DFT (r2SCAN) predicts that tetragonal LaCu2P2 [P4/nmm, #129] has a volume per atom of 17 Å³/atom.
MACE-MPA-0 (machine-learned potential) predicts that orthorhombic Sr2Pd3 [Cmce, #64] has a volume per atom of 24 Å³/atom.
SevenNet-0 (machine-learned potential) gives tetragonal Mg4Sc5Ni [P4/mmm, #123] (remark: doubtful: it relaxed to a cell whose proportions differ from the given one's by over 8%) a volume per atom of 22 Å³/atom.
r²SCAN+rVV10 predicts that trigonal V3CoNi2Si3 [P3m1, #156] has a volume per atom of 13 Å³/atom.
SevenNet-l3i5 (machine-learned potential) predicts that orthorhombic SrPb3Cu2O4F4 [Amm2, #38] has a volume per atom of 15 Å³/atom.
DFT (r2SCAN) gives monoclinic AgGa4Al3 [C2/m, #12] a volume per atom of 17 Å³/atom.
SevenNet-l3i5+D3(BJ) (machine-learned potential) gives monoclinic CdGa4P4S [Cm, #8] a volume per atom of 21 Å³/atom.
PET-OMAD-S (machine-learned potential) gives Y2Hf2N3 [C2/m] a volume per atom of 15 Å³/atom.
MACE-MPA-0 (machine-learned potential) gives cubic Ba4SO3 [P-43m, #215] a volume per atom of 30 Å³/atom.
GFN1-xTB (tight binding) predicts that tetragonal In3P2As [I-4m2, #119] has a volume per atom of 27 Å³/atom.
PET-OMAD-S (machine-learned potential) predicts that tetragonal Ca3Ga2O6 [I4/mmm, #139] has a volume per atom of 12 Å³/atom.
PBE0+SOC predicts that monoclinic Cu2AgAuGa4O8 [C2/m, #12] has a volume per atom of 11 Å³/atom.
MEAM (force field) gives NiAl2 [Immm] a volume per atom of 13 Å³/atom.
hybrid DFT (HSE06) gives orthorhombic zinc germanium dinitride a volume per atom of 11 Å³/atom. Experimentally, it has a volume of 11.40 Å³/atom (diffraction).
DFT-PBEsol gives BaCrO4 [Cmcm] a volume per atom of 17 Å³/atom. When BaCrO4 (Pnma) is measured, the volume is 15.38 Å³/atom (diffraction).
DFT-PBEsol predicts that tetragonal BaSr2LaIn4 [I4/mmm, #139] has a volume per atom of 33 Å³/atom.
hybrid DFT (HSE06) gives rhombohedral Ta3Nb3Mo2 [R-3m, #166] a volume per atom of 17 Å³/atom.
HSEsol gives tetragonal Sr3LaIn4 [P4/mmm, #123] a volume per atom of 32 Å³/atom.
DFT (r2SCAN) predicts that Fr2NiH2F2 [Fmmm] has a volume per atom of 25 Å³/atom.
DFT-PBEsol predicts that orthorhombic TaTiFe [Imma, #74] has a volume per atom of 14 Å³/atom.
DFT-PBEsol predicts that KLiRhF6 [P312] has a volume per atom of 15 Å³/atom.
DFT-PBEsol predicts that Cs2As3 [Fmmm] has a volume per atom of 39 Å³/atom.
DFT (LDA) predicts that monoclinic Cd4HgSeTe4 [Cm, #8] has a volume per atom of 32 Å³/atom.
r²SCAN+D3(BJ) predicts that monoclinic NbWCl8 [C2, #5] has a volume per atom of 24 Å³/atom.
DFT (r2SCAN) predicts that monoclinic CdZn5O6 [Cm, #8] has a volume per atom of 13 Å³/atom.
hybrid DFT (HSE06) predicts that Li5Cu [Amm2] has a volume per atom of 17 Å³/atom.
PBEsol+D3(BJ) predicts that monoclinic Cs3GaAs2 [C2/c, #15] has a volume per atom of 40 Å³/atom. Experiment gives Cs3GaAs2 (P21/c) a volume of 40.30 Å³/atom (diffraction).
DFT-PBEsol predicts that monoclinic GaAl4As2Sb3 [Cm, #8] has a volume per atom of 27 Å³/atom.
rev-vdW-DF2 predicts that monoclinic Hf2SnS2Se4 [Cm, #8] has a volume per atom of 24 Å³/atom.
DFT (r2SCAN) predicts that orthorhombic strontium hexafluorogermanate [Immm, #71] has a volume per atom of 19 Å³/atom.
DFT-PBEsol predicts that Ti4Mo3 [C2/m] has a volume per atom of 16 Å³/atom.
DFT-PBEsol gives monoclinic SrCuGe2 [P21/m, #11] a volume per atom of 20 Å³/atom.